Computed values

Calculations on a bismuth substitutional on platinum (Bi$_{Pt}$) (site 2 of 2) in PtPdS$_2$ (Pmm2) (1/8 substitution) with PBEsol yield a lattice constant a of 3.521 Å, a lattice constant b of 6.138 Å, a lattice constant c of 7.010 Å, a mean distance from the doped site to its 4 nearest neighbours of 2.666 Å and a change in volume per atom of 3.248 %.

Calculations on Ni$_2$Hf$_3$Si$_3$ (Cmcm) with PBEsol yield a lattice constant a of 3.811 Å, a lattice constant b of 9.750 Å and a lattice constant c of 12.81 Å. As measured, it has a = 3.831, b = 9.862, c = 13.003 Å (diffraction, on the paper's own axes).

With PBEsol, we obtain for In substituting for Pd in PtPdSi (C2/m) (1 in 8) a lattice constant a of 6.994 Å, a lattice constant b of 4.031 Å, a lattice constant c of 7.029 Å, a mean distance from the doped site to its 10 nearest neighbours of 2.745 Å and a change in volume per atom of 2.459 %.

With PBEsol, we obtain for a ruthenium substitutional on nickel (Ru$_{Ni}$) (site 1 of 2) in Ni$_3$CoSi$_8$ (Cmmm) (1/6 substitution) a lattice constant a of 7.613 Å, a lattice constant b of 10.82 Å, a lattice constant c of 3.803 Å, a mean distance from the doped site to its 8 nearest neighbours of 2.381 Å and a change in volume per atom of 2.152 %.

With PBEsol, we obtain for Al3As2Sb (Cm) a lattice constant a of 7.150 Å, a lattice constant b of 12.39 Å and a lattice constant c of 4.129 Å.

With PBE, we obtain for Br substituting for S in LiAuS (Fddd) (1 in 8) a lattice constant a of 9.046 Å, a lattice constant b of 9.248 Å, a lattice constant c of 11.43 Å, a mean distance from the doped site to its 6 nearest neighbours of 2.752 Å and a change in volume per atom of 2.574 %.

Calculations on AlInGa4As6 (Cm) with PBEsol yield a lattice constant a of 7.021 Å, a lattice constant b of 12.16 Å, a lattice constant c of 7.021 Å, a density of 5.117 g/cm³, a mean distance to the nearest neighbour of 2.461 Å and a β of the conventional cell of 109.6 °.

With PBE+D3(BJ), we obtain for Bi2Sb2Se3Te3 (Cm) a lattice constant a of 7.287 Å, a lattice constant b of 4.206 Å, a lattice constant c of 19.57 Å, a density of 7.147 g/cm³, a mean distance to the nearest neighbour of 2.978 Å and a mean distance from Sb to its 6 nearest neighbours of 2.999 Å.

With PBE, we obtain for Zn substituting for Pt in L12 PtNi3 (Pm-3m) (1 in 8) a lattice constant a of 3.644 Å, a mean distance from the doped site to its 12 nearest neighbours of 2.562 Å and a change in volume per atom of -0.735 %.

With PBE, we obtain for a bromine substitutional on selenium (Br$_{Se}$) (site 1 of 2) in Ga$_2$Na$_2$Se$_3$ (C2/m) (1/12 substitution) a lattice constant a of 7.034 Å, a lattice constant b of 12.27 Å, a lattice constant c of 8.680 Å, a mean distance from the doped site to its 2 nearest neighbours of 2.796 Å and a change in volume per atom of 2.369 %.

Calculations on a germanium substitutional on indium (Ge$_{In}$) (site 5 of 5) in Ga$_2$In$_5$N$_7$ (R3m) (6.67% Ge-doped) with PBEsol yield a lattice constant a of 3.412 Å, a lattice constant c of 58.72 Å, a mean distance from the doped site to its 4 nearest neighbours of 1.904 Å and a change in volume per atom of -1.087 %.

With r²SCAN, we obtain for C substituting for N in ScTaN2 (P63/mmc) (1 in 16) a lattice constant a of 3.075 Å, a lattice constant c of 10.61 Å, a mean distance from the doped site to its 6 nearest neighbours of 2.208 Å and a change in volume per atom of 0.576 %.